crystal, symmetry, case, functional, remark, result, experiment
Cd3MgSeTe3, "Amm2, No. 38", -, HSE, -, atomic volume 33.3 Å³ per atom, -
Ga3Co4Ge, "P4/mmm, No. 123", -, GGA-PBEsol, -, computed band-gap energy 0.00 eV, -
Ba3MoO6, R-3, -, r²SCAN, -, computed band-gap energy 2.78 eV, -
Pd3Ti2, "C2/m, No. 12", -, WC, doubtful: it includes the strain energy of another functional's geometry, ΔH_f -0.60 eV per atom, -
TiP-type ZrAs, P63/mmc, +5.4% shear strain between [11-20] and [0001], HSE, -, mean density of states in a window of roughly ±0.2 eV centred on E_F 0.257 states/eV per atom, -
FeEu2H6, "Fm-3m, No. 225", (001) plane strained biaxially by +0.5%, PBEsol+SOC, -, computed band-gap energy 0.00 eV, -
Pb3SrSe4, "Cmmm, No. 65", -, GGA-PBEsol, -, K_0 52 GPa, -
CuLa2O2, "I4/mmm, No. 139", -, HSE, -, computed band-gap energy 0.00 eV, -
Al5P2As2Bi, R3m, -, PET-OMAD-S (machine-learned potential), without LO-TO splitting, highest-frequency Γ mode without LO–TO splitting 432 1/cm, -
AuPd2Zr, "I4/mmm, No. 139", -, EAM (force field), -, lowest optical phonon frequency at Γ (imaginary shown as negative) 92.86 1/cm, -
AgMgCl3, "R-3, No. 148", (0001) plane strained biaxially by +1.5%, GGA-PBEsol, -, atomic volume 21.7 Å³ per atom, -
Pb3Si4Ge7, "R3m, No. 160", -, DFT-LDA, -, mean density of states in a window of roughly ±0.4 eV centred on E_F 0.130 states/eV per atom, -
MnFe2Si, Fm-3m, -, HSE, -, magnetization M 2.22 μB per atom, saturation moment per atom 0.525 μB (magnetization)
D022 Al3V, "I4/mmm, No. 139", "uniaxial [100] strain of +1.6%, laterally clamped", GGA-PBEsol, -, mean density of states in a window of roughly ±0.2 eV centred on E_F 0.257 states/eV per atom; mean magnitude of the group velocity on the Fermi surface 1.974 10⁵ m/s; strain energy per atom 2.687 meV per atom; uniaxial stress (tension positive) 3.666 GPa, -
Ta2CrMn3, R-3m, -, SevenNet-0 (machine-learned potential), -, arithmetic mean of the Voigt and Reuss shear moduli 31.14 GPa; polycrystalline Young's modulus (Hill) 88.70 GPa; C11 243.3 GPa; C12 162.5 GPa; C13 174.8 GPa; C33 249.5 GPa, -
Zr3WSi2, Fmm2, -, r2SCAN+SOC, -, mean density of states in a window of roughly ±0.2 eV centred on E_F 0.570 states/eV per atom, -